PBE predicts that MnCoPd3Fe3 (space group Pmm2, No. 25) has a volumetric mass density of 9.185 g/cm^3, an average nearest-neighbor distance of 2.611 Å, a unit-cell edge length a of 3.717 Å, a cell parameter along the b axis of 3.794 Å, a unit-cell edge length c of 7.702 Å and an average distance from the Fe site to its 12 nearest neighbors of 2.671 Å.

PBEsol gives PtNi (space group R-3m, No. 166) a volumetric mass density of 16.20 g/cm^3, an average nearest-neighbor distance of 2.602 Å, a unit-cell edge length a of 2.679 Å, a unit-cell edge length c of 12.55 Å and an average distance from the Ni site to its 12 nearest neighbors of 2.640 Å.

PBEsol gives Sr2ZrSnO6 (space group P4/mmm, No. 123) a volumetric mass density of 5.798 g/cm^3, an average nearest-neighbor distance of 2.207 Å, a unit-cell edge length a of 4.111 Å, a unit-cell edge length c of 8.154 Å and an average distance from the Zr site to its 6 nearest neighbors of 2.057 Å.

PBEsol gives Li2SnF6 (space group P-31m, No. 162) a volumetric mass density of 4.221 g/cm^3, an average nearest-neighbor distance of 1.997 Å, a unit-cell edge length a of 4.954 Å, a unit-cell edge length c of 4.564 Å and an average distance from the Sn site to its 6 nearest neighbors of 1.994 Å. Experimentally, it has a = 4.95, c = 4.56 Å (α, Li2ZrF6 type, low-temperature phase).

PBEsol gives InGaNSb (space group Pmn21, No. 31) a volumetric mass density of 6.916 g/cm^3, an average nearest-neighbor distance of 2.240 Å, a unit-cell edge length a of 3.230 Å, a cell parameter along the b axis of 8.994 Å, a unit-cell edge length c of 5.295 Å and an average distance from the N site to its 4 nearest neighbors of 2.044 Å.

PBE gives rock-salt ZrN a volumetric mass density of 7.199 g/cm^3 and a unit-cell edge length a of 4.596 Å. As measured, it has a density of 7.349 g/cm³ (NaCl type, X-ray density) and a = 4.575 Å.

PBE predicts that Y3GaN4 (space group P3m1) has a volumetric mass density of 4.901 g/cm^3, an average nearest-neighbor distance of 2.162 Å, a unit-cell edge length a of 3.764 Å, a unit-cell edge length c of 10.84 Å and an average distance from the Y site to its 4 nearest neighbors of 2.256 Å.

PBEsol predicts that CuIn (space group P3m1, No. 156) has a volumetric mass density of 8.254 g/cm^3, an average nearest-neighbor distance of 2.590 Å, a unit-cell edge length a of 3.109 Å, a unit-cell edge length c of 8.575 Å and an average distance from the Cu site to its 12 nearest neighbors of 2.849 Å.

PBEsol gives SrYCo4C4 (space group F222, No. 22) a volumetric mass density of 6.771 g/cm^3, an average nearest-neighbor distance of 2.056 Å, a unit-cell edge length a of 5.821 Å, a cell parameter along the b axis of 8.642 Å, a unit-cell edge length c of 8.976 Å and an average distance from the Co site to its 4 nearest neighbors of 1.931 Å.

PBE gives S3MoO12 (space group R-3, No. 148) a volumetric mass density of 3.826 g/cm^3, an average nearest-neighbor distance of 1.598 Å, a unit-cell edge length a of 10.19 Å, a unit-cell edge length c of 5.566 Å and an average distance from the S site to its 6 nearest neighbors of 1.779 Å.

PBE gives LiBe2SiGe (space group P4/nmm, No. 129) a volumetric mass density of 2.942 g/cm^3, an average nearest-neighbor distance of 2.376 Å, a unit-cell edge length a of 3.747 Å, a unit-cell edge length c of 10.10 Å and an average distance from the Si site to its 5 nearest neighbors of 2.298 Å.

PBEsol predicts that CdScGaC2 (space group P-4m2, No. 115) has a volumetric mass density of 5.373 g/cm^3, an average nearest-neighbor distance of 2.317 Å, a unit-cell edge length a of 3.872 Å, a unit-cell edge length c of 5.177 Å and an average distance from the Cd site to its 4 nearest neighbors of 2.309 Å.

LDA gives Ni4GeSi3 (space group R3, No. 146) a volumetric mass density of 7.198 g/cm^3, an average nearest-neighbor distance of 2.345 Å, a unit-cell edge length a of 6.319 Å, a unit-cell edge length c of 7.838 Å and an average distance from the Ni site to its 13 nearest neighbors of 2.570 Å.

PBE gives zinc-blende MgSe (space group F-43m) a volumetric mass density of 3.190 g/cm^3, an average nearest-neighbor distance of 2.594 Å, a unit-cell edge length a of 5.991 Å and an average distance from the Mg site to its 4 nearest neighbors of 2.594 Å. As measured, MgSe (rock salt, Fm-3m) has a density of 4.2 g/cm³.

PBEsol gives CsTlHfF6 (space group P3m1, No. 156) a volumetric mass density of 6.373 g/cm^3, an average nearest-neighbor distance of 2.200 Å, a unit-cell edge length a of 6.226 Å, a unit-cell edge length c of 4.888 Å and an average distance from the Tl site to its 12 nearest neighbors of 3.160 Å.

PBEsol predicts that SrCaZrRuO6 (space group Pmmm, No. 47) has a volumetric mass density of 5.422 g/cm^3, an average nearest-neighbor distance of 2.137 Å, a unit-cell edge length a of 3.973 Å, a cell parameter along the b axis of 5.637 Å, a unit-cell edge length c of 5.688 Å and an average distance from the Ca site to its 12 nearest neighbors of 2.815 Å.